According to HISS, B2 FeSi (+3% biaxial strain in the (001) plane) (remark: without LO-TO splitting) has a highest optical phonon frequency at Γ of 303 cm-1. As measured, unstrained FeSi (cubic, P213) has a highest zone-centre phonon of 466 cm⁻¹ (single crystal, 20 K, infrared reflectivity with Kramers-Kronig analysis).
At the r2SCAN level, K2NiF4-type Cs2CdCl4 (remark: without LO-TO splitting) shows a highest optical phonon frequency at Γ of 235 cm-1.
According to LDA, YAuSO (Cm, #8) (remark: doubtful: it includes the strain energy of another functional's geometry) has an enthalpy of mixing ΔH_mix from the R-3m end members YAuO2 and YAuS2 of 13.96 meV/atom.
According to MACE-MPA-0 (machine-learned potential), CdZn6O7 (R3m, #160) has a single-crystal elastic constant C44 of 28.57 GPa, a ν_H of 0.364, a longitudinal wave speed c_L in a polycrystal of 5.442 km s⁻¹, a polycrystalline transverse sound velocity of 2.516 km s⁻¹ and a Debye temperature from elastic wave velocities of 358.9 K.